Task: estimate the SevenNet-l3i5 (machine-learned potential) result for Sn2SiGeO8 (space group Immm).
Answer: modulus of rigidity (Hill average) 110.7 GPa, Hill-averaged Young's modulus 281.8 GPa, highest zone-center phonon frequency of the computed cell 775.0 cm-1 and energy relative to the composition-weighted average of SnGeO4 and SnSiO4 in their Cmmm forms 5.242 meV atom⁻¹

Q: What does SevenNet-l3i5 (machine-learned potential) give for Cd3Mg2ZnTe6 (space group P31m)?
A: The modulus of rigidity (Hill average) is 12.18 GPa, the Hill-averaged Young's modulus is 32.84 GPa, the highest zone-center phonon frequency of the computed cell is 219.9 cm-1, the energy relative to the composition-weighted average of CdZnTe2 and CdMgTe2 in their P3m1 forms is -0.723 meV atom⁻¹, the isotropic Poisson ratio (VRH) is 0.349 and the polycrystalline longitudinal sound velocity is 3.286 km s⁻¹.

Q: What does r2SCAN+rVV10 give for In2AsP (space group P3m1)?
A: The modulus of rigidity (Hill average) is 30.57 GPa, the Hill-averaged Young's modulus is 79.28 GPa, the elastic stiffness c11 is 109.2 GPa, the elastic stiffness c12 is 48.24 GPa, the elastic stiffness c13 is 35.52 GPa and the elastic stiffness c33 is 128.2 GPa.

Q: What does SevenNet-0 (machine-learned potential) give for Al4SiO8 (space group C2/m)?
A: The modulus of rigidity (Hill average) is 97.77 GPa, the Hill-averaged Young's modulus is 247.7 GPa, the isotropic Poisson ratio (VRH) is 0.267, the polycrystalline longitudinal sound velocity is 9.454 km s⁻¹, the transverse sound velocity v_t of the polycrystalline aggregate is 5.332 km s⁻¹ and the θ_D from elastic constants is 825.0 K.

Q: What does PET-OMAD-S (machine-learned potential) give for Pb7S6Se (space group C2/m)?
A: The modulus of rigidity (Hill average) is 24.89 GPa, the Hill-averaged Young's modulus is 64.50 GPa, the isotropic Poisson ratio (VRH) is 0.296, the polycrystalline longitudinal sound velocity is 3.312 km s⁻¹, the transverse sound velocity v_t of the polycrystalline aggregate is 1.784 km s⁻¹ and the θ_D from elastic constants is 199.8 K.

Q: What does MACE-MPA-0 (machine-learned potential) give for BeZnO2 (space group Pmn21)?
A: The modulus of rigidity (Hill average) is 74.61 GPa and the Hill-averaged Young's modulus is 193.1 GPa.

Q: What does PET-OMAD-S+D3(BJ) (machine-learned potential) give for In6P3Sb2As (space group P31m)?
A: The modulus of rigidity (Hill average) is 22.71 GPa, the Hill-averaged Young's modulus is 60.24 GPa, the highest zone-center phonon frequency of the computed cell is 312.2 cm-1, the energy relative to the composition-weighted average of In2PAs and In2PSb in their P3m1 forms is -1.515 meV atom⁻¹, the isotropic Poisson ratio (VRH) is 0.326 and the Vickers hardness H_V from an empirical formula is 3.429 GPa.

Q: What does vdW-DF-cx give for Sc6MgCdC2 (space group Fm-3m)?
A: The modulus of rigidity (Hill average) is 48.59 GPa, the Hill-averaged Young's modulus is 124.2 GPa, the highest zone-center phonon frequency of the computed cell is 471.8 cm-1 and the energy relative to the composition-weighted average of Sc3CdC and Sc3MgC in their Pm-3m forms is 7.145 meV atom⁻¹.

Task: estimate the PET-OMat-S (machine-learned potential) result for MgFeF4 (space group Cmmm).
Answer: modulus of rigidity (Hill average) 38.35 GPa and Hill-averaged Young's modulus 101.0 GPa

Task: estimate the Stillinger-Weber (force field) result for Cd8TeS3Se4 (space group R3m).
Answer: modulus of rigidity (Hill average) 32.43 GPa, Hill-averaged Young's modulus 81.22 GPa, elastic stiffness c11 100.6 GPa, elastic stiffness c12 33.47 GPa, elastic stiffness c13 29.98 GPa and elastic stiffness c33 104.0 GPa

Task: estimate the PBE result for Ca2Pt3O8 (space group R-3m).
Answer: modulus of rigidity (Hill average) 43.56 GPa, Hill-averaged Young's modulus 116.4 GPa, elastic stiffness c11 224.1 GPa, elastic stiffness c12 103.7 GPa, elastic stiffness c13 73.95 GPa and elastic stiffness c33 150.3 GPa

Task: estimate the PET-OMat-S (machine-learned potential) result for Mn2ZnS3 (space group Immm) (remark: not the ground state).
Answer: modulus of rigidity (Hill average) 38.15 GPa, Hill-averaged Young's modulus 94.67 GPa, isotropic Poisson ratio (VRH) 0.241, polycrystalline longitudinal sound velocity 5.052 km s⁻¹, transverse sound velocity v_t of the polycrystalline aggregate 2.952 km s⁻¹ and θ_D from elastic constants 377.9 K

Task: estimate the MACE-MPA-0 (machine-learned potential) result for IrPtSi2 (space group P21/m).
Answer: modulus of rigidity (Hill average) 91.20 GPa, Hill-averaged Young's modulus 238.7 GPa, isotropic Poisson ratio (VRH) 0.309, polycrystalline longitudinal sound velocity 5.161 km s⁻¹, transverse sound velocity v_t of the polycrystalline aggregate 2.714 km s⁻¹ and θ_D from elastic constants 367.5 K

Task: estimate the MACE-MPA-0+D3(BJ) (machine-learned potential) result for LaYGeI2 (space group R3m).
Answer: modulus of rigidity (Hill average) 15.35 GPa, Hill-averaged Young's modulus 39.92 GPa, elastic stiffness c11 59.21 GPa, elastic stiffness c12 20.80 GPa, elastic stiffness c13 18.70 GPa and elastic stiffness c33 65.33 GPa

Q: What does PET-OMat-S (machine-learned potential) give for CuNi3 (space group Pm-3m)?
A: The modulus of rigidity (Hill average) is 78.81 GPa, the Hill-averaged Young's modulus is 208.0 GPa, the ΔH_mix from the Fm-3m end members Ni and Cu is 38.07 meV atom⁻¹, the isotropic Poisson ratio (VRH) is 0.320, the polycrystalline longitudinal sound velocity is 5.727 km s⁻¹ and the transverse sound velocity v_t of the polycrystalline aggregate is 2.948 km s⁻¹.

Task: estimate the PET-OMAD-S (machine-learned potential) result for In2GaP2Sb (space group P3m1).
Answer: modulus of rigidity (Hill average) 23.99 GPa, Hill-averaged Young's modulus 63.08 GPa, elastic stiffness c11 87.23 GPa, elastic stiffness c12 42.35 GPa, elastic stiffness c13 34.08 GPa and elastic stiffness c33 117.7 GPa

Task: estimate the PET-OMat-S (machine-learned potential) result for Co6Pd (space group C2/m).
Answer: modulus of rigidity (Hill average) 83.34 GPa and Hill-averaged Young's modulus 215.0 GPa

Q: What does PBE give for Y2Sc3AlN6 (space group C2/m)?
A: The modulus of rigidity (Hill average) is 120.6 GPa and the Hill-averaged Young's modulus is 296.6 GPa.

Q: What does PET-OMAD-S (machine-learned potential) give for SnPbSe2 (space group P4/mmm)?
A: The modulus of rigidity (Hill average) is 22.09 GPa, the Hill-averaged Young's modulus is 57.28 GPa, the energy relative to the composition-weighted average of PbSe and SnSe in their Fm-3m forms is 4.163 meV atom⁻¹, the isotropic Poisson ratio (VRH) is 0.296, the polycrystalline longitudinal sound velocity is 3.228 km s⁻¹ and the transverse sound velocity v_t of the polycrystalline aggregate is 1.737 km s⁻¹.

As measured, InAs (F-43m) has a shear modulus of 28 GPa, a Young's modulus of 74 GPa, a C11 of 83.29 GPa (zinc blende, 300 K), a C12 of 45.3 GPa, a C44 of 39.5 GPa (cubic, single crystal, 298 K) and a Poisson's ratio of 0.3.
Task: estimate the PBE result for zinc blende InAs (remark: doubtful).
Answer: modulus of rigidity (Hill average) 18.77 GPa, Hill-averaged Young's modulus 49.87 GPa, elastic stiffness c11 66.12 GPa, elastic stiffness c12 39.77 GPa, elastic stiffness c44 23.79 GPa and isotropic Poisson ratio (VRH) 0.329

Task: estimate the MACE-MPA-0 (machine-learned potential) result for HfTiGeSiO8 (space group Pm).
Answer: modulus of rigidity (Hill average) 117.1 GPa, Hill-averaged Young's modulus 296.6 GPa, highest zone-center phonon frequency of the computed cell 818.6 cm-1 and energy relative to the composition-weighted average of HfGe2SiO8 and HfTi2SiO8 in their Pm forms 2.187 meV atom⁻¹

Task: estimate the PBEsol+D3 result for rock salt BaSe.
Answer: modulus of rigidity (Hill average) 23.01 GPa, Hill-averaged Young's modulus 58.18 GPa, elastic stiffness c11 101.0 GPa, elastic stiffness c12 11.20 GPa, elastic stiffness c44 14.18 GPa and isotropic Poisson ratio (VRH) 0.264

Q: What does PET-MAD-S 1.6 (machine-learned potential) give for TaNbTe8 (space group P422)?
A: The modulus of rigidity (Hill average) is 19.31 GPa, the Hill-averaged Young's modulus is 47.34 GPa, the highest zone-center phonon frequency of the computed cell is 201.8 cm-1, the isotropic Poisson ratio (VRH) is 0.226, the polycrystalline longitudinal sound velocity is 2.775 km s⁻¹ and the transverse sound velocity v_t of the polycrystalline aggregate is 1.651 km s⁻¹.

Q: What does PET-OMat-S (machine-learned potential) give for Pt10In2AsP (space group Pmmm)?
A: The modulus of rigidity (Hill average) is 57.02 GPa, the Hill-averaged Young's modulus is 155.6 GPa and the isotropic Poisson ratio (VRH) is 0.364.

Q: What does PET-OMat-S (machine-learned potential) give for YSc3In3N7 (space group R3m)?
A: The modulus of rigidity (Hill average) is 101.7 GPa, the Hill-averaged Young's modulus is 255.1 GPa, the elastic stiffness c11 is 334.6 GPa, the elastic stiffness c12 is 105.3 GPa, the elastic stiffness c13 is 86.38 GPa and the elastic stiffness c33 is 328.9 GPa.

Q: What does SevenNet-0 (machine-learned potential) give for MgCdZn2O4 (space group I-42m)?
A: The modulus of rigidity (Hill average) is 34.85 GPa, the Hill-averaged Young's modulus is 95.07 GPa, the highest zone-center phonon frequency of the computed cell is 510.3 cm-1, the energy relative to the composition-weighted average of CdZnO2 and MgZnO2 in their P-4m2 forms is 1.034 meV atom⁻¹, the isotropic Poisson ratio (VRH) is 0.364 and the polycrystalline longitudinal sound velocity is 5.643 km s⁻¹.

Q: What does PBEsol give for HfMoO5 (space group Pmc21)?
A: The modulus of rigidity (Hill average) is 12.95 GPa, the Hill-averaged Young's modulus is 32.74 GPa, the highest zone-center phonon frequency of the computed cell is 999.3 cm-1, the isotropic Poisson ratio (VRH) is 0.264, the polycrystalline longitudinal sound velocity is 2.892 km s⁻¹ and the transverse sound velocity v_t of the polycrystalline aggregate is 1.638 km s⁻¹.

Task: estimate the PBEsol result for Cu2CdSnTe2S2 (space group Fmm2).
Answer: modulus of rigidity (Hill average) 20.68 GPa, Hill-averaged Young's modulus 55.66 GPa and isotropic Poisson ratio (VRH) 0.346

Task: estimate the GFN1-xTB (tight binding) result for Al5InP4As2 (space group Cm).
Answer: modulus of rigidity (Hill average) 29.71 GPa, Hill-averaged Young's modulus 77.42 GPa, highest zone-center phonon frequency of the computed cell 408.6 cm-1, energy relative to the composition-weighted average of In3P2As and Al3P2As in their Cm forms -107.2 meV atom⁻¹, isotropic Poisson ratio (VRH) 0.303 and Vickers hardness H_V from an empirical formula 4.487 GPa

Q: What does PET-OMat-S (machine-learned potential) give for CrTiHfN3 (space group I4mm)?
A: The modulus of rigidity (Hill average) is 128.6 GPa, the Hill-averaged Young's modulus is 327.3 GPa, the elastic stiffness c11 is 433.6 GPa, the elastic stiffness c12 is 163.2 GPa, the elastic stiffness c13 is 127.5 GPa and the elastic stiffness c33 is 458.5 GPa.

Task: estimate the MACE-MPA-0+D3(BJ) (machine-learned potential) result for PbCdSSe (space group R3m).
Answer: modulus of rigidity (Hill average) 23.79 GPa, Hill-averaged Young's modulus 63.23 GPa, elastic stiffness c11 88.96 GPa, elastic stiffness c12 45.37 GPa, elastic stiffness c13 48.82 GPa and elastic stiffness c33 90.56 GPa

Task: estimate the SevenNet-0 (machine-learned potential) result for Mg3Zn2O5 (space group C2/m).
Answer: modulus of rigidity (Hill average) 76.68 GPa, Hill-averaged Young's modulus 197.3 GPa, isotropic Poisson ratio (VRH) 0.287, polycrystalline longitudinal sound velocity 7.324 km s⁻¹, transverse sound velocity v_t of the polycrystalline aggregate 4.004 km s⁻¹ and θ_D from elastic constants 620.1 K